First-principles data

r²SCAN run on Pd₂CaO₅ (space group Cmcm) finished: mean atomic volume = 11.6 Å3/atom
HSE06+D3 run on P₂Se₃ (space group P2₁/c) finished: mean atomic volume = 23.0 Å3/atom
r2SCAN+rVV10 run on BiCu3Ni4O12 (space group Im-3) finished: mean atomic volume = 9.2 Å3/atom
r²SCAN run on Cu₄S₃ (space group P2₁2₁2) finished: mean atomic volume = 16.1 Å3/atom
r2SCAN+rVV10 run on GeS₂ (space group P4₂/nmc) finished: mean atomic volume = 22.2 Å3/atom [measured: GeS2 (I-42d): volume = 22.88 Å³/atom (diffraction)]
r²SCAN run on RbCsSi₄O₉ (space group P6₃) finished: mean atomic volume = 12.9 Å3/atom
r²SCAN run on In₂Mg₇ (space group P-31m) finished: mean atomic volume = 22.7 Å3/atom
HSE06 run on NaYTiNbO6F (space group P4122) finished: mean atomic volume = 12.1 Å3/atom
r2SCANh run on Cu₁₁MnSiO₁₆P₃ (space group P1) finished: mean atomic volume = 11.5 Å3/atom
HSE06 run on SnRb₂O₃ (space group Cmcm) finished: mean atomic volume = 19.3 Å3/atom
r²SCAN run on TaAsO₅ (space group C2) finished: mean atomic volume = 15.1 Å3/atom
r2SCAN+rVV10 run on HfBa₂S₄ (space group I4/mmm) finished: mean atomic volume = 27.3 Å3/atom
r²SCAN run on HfZrCo2Al8Sb4 (space group I4/mmm), no spin finished: mean atomic volume = 20.0 Å3/atom
r²SCAN run on CdSc₄HfAs₆O₂₄ (space group Cm) finished: mean atomic volume = 11.8 Å3/atom
r²SCAN run on Sc3Hf6Ti3AsTe23 (space group P31m) finished: mean atomic volume = 30.7 Å3/atom
r2SCAN+rVV10 run on NbMo2O8 (space group P21/m) finished: mean atomic volume = 13.0 Å3/atom